First-principles data

At the PBE+D3(BJ) level, Al2SeS in P3m1 ((0001) plane strained biaxially by +1.6%, remaining dimensions unchanged) shows a lowest ω_opt(Γ) (< 0 if imaginary) of 23.75 cm^-1.
According to PET-OMat-S (machine-learned potential), Bi3ZnN in Pm-3m has a lowest ω_opt(Γ) (< 0 if imaginary) of -140.9 cm^-1.
According to DFT (PBE), TiSi2O6 in C222 has a volume of 16.1 Å³/atom.
At the SevenNet-l3i5 (machine-learned potential) level, rock salt LaS shows a bulk modulus B of 83 GPa. Experimentally, it has a bulk modulus of 89 GPa (powder, synchrotron X-ray diffraction in a diamond anvil cell).
According to PET-OMat-S (machine-learned potential), GaSc5N6 in P-6m2 has a lowest ω_opt(Γ) (< 0 if imaginary) of 122.8 cm^-1.
At the DFT (PBEsol) level, Sc2Te3 in C2/c shows a volume of 25.0 Å³/atom. In the lab, Sc2Te3 (Fddd) shows a volume of 29.41 Å³/atom (298 K, diffraction).
At the PET-OMat-S+D3(BJ) (machine-learned potential) level, moissanite-6H (SiC) shows a volume of 10.3 Å³/atom. In the lab, SiC (P63mc) shows a volume of 10.36 Å³/atom (6-layer polytype, diffraction).
At the PET-OMAD-S (machine-learned potential) level, YSc4InN6 in Cm shows an arithmetic mean of the Voigt and Reuss shear moduli of 127.3 GPa, a Young's modulus (Voigt–Reuss–Hill average) of 311.4 GPa, a Voigt-Reuss-Hill Poisson ratio ν_VRH of 0.223, a longitudinal sound speed in the polycrystalline material of 8.104 km s⁻¹, a transverse wave speed c_T in a polycrystalline solid of 4.841 km s⁻¹ and an elastic-constant Debye temperature T_D of 698.5 K.
At the PBE+D3(BJ) level, NbW3S8 in Pmm2 ((010) plane strained biaxially by +1%, remaining dimensions unchanged) (remark: doubtful) shows a DOS near E_F (about ±0.4 eV) of 0.228 states/eV per atom.
According to MACE-MPA-0 (machine-learned potential), Pd6SiGe2 in P3 ((0001) plane strained biaxially by +2.4%, remaining dimensions unchanged) has a strain energy per atom of -4.680 meV/atom and a mean in-plane stress (negative in compression) of 8.191 GPa.
According to PET-OMat-S (machine-learned potential), GaAlAsSb in Pmm2 has a bulk modulus B of 53 GPa.
At the DFT (PBEsol) level, CdZn3S2Te2 in Cmm2 (-2% equibiaxial strain in (010)) shows a volume of 24.2 Å³/atom.